{"compound": "Ga₅AgCa₆ (010) surface", "space_group": "Cmmm", "system": "15.3 Å thick film", "method": "DFT (PBEsol)", "average nearest-neighbor distance [Å]": 3.051, "slab thickness between the outermost nuclei [Å]": 13.18, "shortest interatomic distance d_min [Å]": 3.026}
{"compound": "PtHfSi", "space_group": "Pnma", "system": "substitutional arsenic on the silicon site, on 1 of 8 sublattice sites", "method": "DFT (r2SCAN)", "substitution energy E_sub [eV]": 0.8}
{"compound": "NiRuMo", "space_group": "P2₁/m", "method": "DFT (PBEsol)", "B0 [GPa]": 286}
{"compound": "hafnium triselenide (HfSe₃)", "space_group": "P2₁/m", "method": "r2SCAN+D3(BJ)", "calculated widest gap in the density of states around EF [eV]": 0.523, "calculated E_LUMO − E_HOMO [eV]": 0.523, "lab value": "optical gap = 1.02 eV (ZrSe3 type, diffuse reflectance spectroscopy)"}
{"compound": "aluminum orthophosphate (AlPO₄)", "space_group": "Cmcm", "method": "B3LYP", "calculated widest gap in the density of states around EF [eV]": 7.635, "calculated E_LUMO − E_HOMO [eV]": 7.635, "lab value": "AlPO4 (phase not stated): optical gap = 8.1 eV"}
{"compound": "Na3LiPtO4", "space_group": "Cm", "method": "r2SCAN+rVV10", "formation enthalpy [eV/atom]": -1.3}
{"compound": "Ti2Si", "space_group": "I4/mcm", "method": "DFT (PBEsol)", "volume per atom [Å³ per atom]": 15}
{"compound": "HfZr5Ru4", "space_group": "P4/mmm", "system": "Pt substituting for Ru (site 1 of 2), 12.5% Pt", "method": "hybrid DFT (HSE06)", "electronic DOS in a window of about ±0.4 eV centered on the Fermi energy [states/eV per atom]": 0.458}
{"compound": "Al₄Co₆RhAg₅", "space_group": "Fmm2", "method": "DFT (PBEsol)", "theoretical density [g cm⁻³]": 8.565, "average nearest-neighbor distance [Å]": 2.480, "a [Å]": 7.834, "b [Å]": 7.890, "c-axis lattice parameter [Å]": 13.85, "average distance between Rh and its 13 nearest neighbours [Å]": 2.778}
{"compound": "Ge2SSe", "space_group": "P21/c", "system": "sheet, 2 layers", "method": "DFT-LDA", "electron affinity (EA) [eV]": 3.8}
{"compound": "HfNi", "space_group": "P31m", "method": "SCAN", "remark": "doubtful: it includes the strain energy of another functional's geometry", "formation enthalpy [eV/atom]": -0.5, "lab value": "HfNi (Cmcm): formation enthalpy = -96.6 kJ/mol, or -0.5006 eV/atom (298 K, direct synthesis calorimetry)"}
{"compound": "SiGeS4", "space_group": "P21", "method": "rMGGAC", "calculated energy band gap [eV]": 3.4}
{"compound": "AuPd₅", "space_group": "C2/m", "system": "neutral antisite gold on the palladium sublattice (site 3 of 3), 36-atom cell, Au-rich growth conditions", "method": "DFT (r2SCAN)", "ΔEf [eV]": -0.2}
{"compound": "GaZnRhIr (110) surface", "space_group": "F4̄3m", "system": "8.5 Å thick film", "method": "DFT (PBEsol)", "vacuum work function [eV]": 4.9}
{"compound": "Ba₄SbBr₅ (010) surface", "space_group": "C2/m", "system": "7.4 Å thick film", "method": "hybrid DFT (HSE06)", "calculated direct band gap [eV]": 1.390}
{"compound": "PtNi2Cu3", "space_group": "R-3m", "system": "(0001) surface, 12.5 Å film", "method": "PBEsol+DMFT", "max. long-lived d moment (PM state) [μB]": 0.671, "largest equal-time local magnetic moment of any d shell [μB]": 1.023, "quasiparticle mass renormalisation": 2.097}
{"compound": "HfSc₃C₂Sb₂ (112̄0) surface", "space_group": "P3m1", "system": "5.1 Å thick film", "method": "hybrid DFT (HSE06)", "electronic DOS in a window of about ±0.2 eV centered on the Fermi energy [states/eV per atom]": 0.315}
{"compound": "Pd₅V₃", "space_group": "Cmmm", "system": "substitutional titanium on the vanadium site (next to 8 Pd and 4 V), on 1 of 12 sublattice sites", "method": "DFT (r2SCAN)", "a [Å]": 7.718, "b [Å]": 7.810, "c-axis lattice parameter [Å]": 3.773, "average distance from the dopant site to its 12 nearest neighbors [Å]": 2.722, "lattice volume change on a per-atom basis [%]": 0.591}
{"compound": "InSbTe2", "space_group": "R-3m", "system": "(10-10) surface, 7.7 Å film", "method": "hybrid DFT (HSE06)", "valence band maximum below the vacuum level [eV]": 4.6}
{"compound": "Cd5S3SeTe", "space_group": "Imm2", "method": "MACE-MPA-0+D3(BJ) (machine-learned potential)", "volume per atom [Å³ per atom]": 28}
{"compound": "Cu₂AgRu", "system": "(112̄0)-oriented film, ~8 Å thick, outermost Ag replaced by Pt", "method": "MS1", "vacuum work function [eV]": 4.7}
{"compound": "ThCo9Si2", "space_group": "I41/amd", "system": "neutral Si vacancy, 24-atom cell", "method": "DFT (r2SCAN)", "electronic DOS in a window of about ±0.4 eV centered on the Fermi energy [states/eV per atom]": 0.911, "spin polarization ratio near the Fermi energy [%]": -51.01, "max. atomic spin moment ms [μB]": 1.798}
{"compound": "Ca2PdAl3", "space_group": "R-3m", "system": "neutral Al vacancy, 24-atom cell", "method": "HSEsol", "electronic DOS in a window of about ±0.4 eV centered on the Fermi energy [states/eV per atom]": 0.395}
{"compound": "MgSc4PdCu2", "space_group": "R-3m", "system": "(11-20) surface, 11.7 Å film", "method": "DFT (r2SCAN)", "vacuum work function [eV]": 3.7}
{"compound": "Ba₂NF (101̄0) surface", "space_group": "R3̄m", "system": "10.2 Å thick film", "method": "DFT (r2SCAN)", "average nearest-neighbor distance [Å]": 2.531, "slab thickness between the outermost nuclei [Å]": 9.241, "shortest interatomic distance d_min [Å]": 2.256}
{"compound": "Sc6Ir5Pt", "space_group": "Cmmm", "system": "(010) surface, 6.6 Å film", "method": "hybrid DFT (HSE06)", "vacuum work function [eV]": 4.3}
{"compound": "BaSrCdPBi", "space_group": "Cmc21", "system": "(110) surface, 13.3 Å film", "method": "DFT (PBEsol)", "electron affinity (EA) [eV]": 2.3}
{"compound": "RuNb₂ (101̄0) surface", "space_group": "P3̄m1", "system": "3.9 Å thick film", "method": "hybrid DFT (HSE06)", "vacuum work function [eV]": 4.0}
{"compound": "Pd₄Ni₃Cu₃Rh₂", "space_group": "I4/mmm", "method": "DFT (r2SCAN)", "net magnetic moment μ [μB/atom]": 0.4}
{"compound": "AlCoRuHf", "space_group": "F4̄3m", "method": "HISS", "calculated direct band gap [eV]": 0.841}
{"compound": "CoNi2Zn", "space_group": "R-3m", "system": "(11-20) surface, 5.0 Å film", "method": "DFT (r2SCAN)", "vacuum work function [eV]": 4.4}
{"compound": "LuAlO3", "space_group": "Pnma", "system": "(001) surface, 5.1 Å film", "method": "hybrid DFT (HSE06)", "electron affinity (EA) [eV]": 1.9}